First-principles data

Formula & Space group & Theory & Remark & Result & measured \\
\hline
Pb2ZrTiO6 & R3m & DD-r2SCANH with spin-orbit coupling & - & excess of the least direct gap over the band gap by DD-r2SCANH 0.00 eV & - \\
Mg2C & No. 225 & r2SCAN, quasi-harmonic to first order & - & mean linear thermal expansion at 300 K by r2SCAN 13.9 10⁻⁶/K; mean linear thermal expansion from 300 to 1000 K by r2SCAN 16.0 10⁻⁶/K; mean Grüneisen parameter at 300 K by r2SCAN 1.62 & - \\
Ag3V5O14 & No. 157 & r2SCAN & - & density 4.48 g/cm³; energy above competing phases 71 meV/atom; cohesive energy 5.25 eV/atom & - \\
LaBi2Te2I5 & Pm & r2SCAN & - & volume 43 Å³ per atom & - \\
Cu2Al2Si3P7 & Imm2 & r2SCAN & - & net moment 0.0 μB per atom & - \\
LiMgGa & No. 164 & r2SCAN & - & volume 18 Å³ per atom & - \\
ThUBe26 & F432 & r2SCAN & - & largest atomic moment 2.24 μB; magnetisation 0.11 T; size of the spin polarisation at Fermi level 12 %; lead of parallel spins over the best other order 6 meV per magnetic atom & - \\
NaHoTi2O6 & No. 11 & r2SCAN & without LO-TO splitting & top optical phonon 811 cm⁻¹ & - \\
La2BN4 & No. 12 & r2SCAN & - & volume 16 Å³ per atom & - \\
YScSe2I2 & P21/m & vdW-DF-cx & - & net moment 0.0 μB per atom & - \\
GeF3 & No. 4 & r2SCAN & - & electronic permittivity by r2SCAN 2.34 & - \\
K2Te2 & No. 189 & HSE06 & - & calculated band gap 1.0 eV & - \\
TlOH & No. 198 & r2SCAN+rVV10 & - & shear modulus 8 GPa; Young's modulus 21.4 GPa & - \\
IrAsSe & No. 198 & HSE06 & - & calculated least direct gap 2.53 eV & - \\
InSb2Se4Br & No. 12 & r2SCAN+rVV10 & - & volume 28 Å³ per atom & volume = 27.35 Å³/atom (293 K, diffraction) \\
TiMoB4 & No. 71 & r2SCAN & - & density 6.04 g/cm³; energy above competing phases 42 meV/atom; cohesive energy 6.57 eV/atom; states at Fermi level 0.30 per eV per atom & - \\
Cs2Sn2O3 & No. 4 & r2SCAN+rVV10 & - & mean electron mass 0.73 electron masses & - \\
TiMoRe2 & No. 225 & r2SCAN, Reuss's bound at 300 K & - & Reuss bulk modulus at 300 K by r2SCAN 284 GPa & - \\
Hg3Ge3Si5O17 & No. 1 & an independent-particle absorption spectrum (r2SCAN, shifted to HSE06's gap) & - & birefringence at 589 nm 0.589; refractive index at 589 nm 2.01; calculated height of the onset of absorption above the band gap 0.65 eV & - \\
ScIrGe & No. 46 & r2SCAN & - & density 10.49 g/cm³; energy above competing phases 6 meV/atom; cohesive energy 6.04 eV/atom; states at Fermi level 0.34 per eV per atom & - \\
LaPd5 & Cmmm & r2SCAN & - & energy of formation -0.5 eV per atom & - \\
YRe2SiC & No. 63 & r2SCAN, for the best-conducting or the mean polarisation & above a zero of ε1 at 1.43 eV that is too damped to count & energy of the lowest plasmon for the best-conducting or the mean polarisation 19.42 eV & - \\
CaPb2Cl6 & No. 189 & HSE06 & - & calculated least direct gap 4.04 eV & - \\
Ca(SCN)2 & No. 12 & r2SCAN & - & electronic permittivity 3.41; lowest optical vibration at Γ 53 cm⁻¹; highest vibration at Γ, with the longitudinal shift 2143 cm⁻¹ & - \\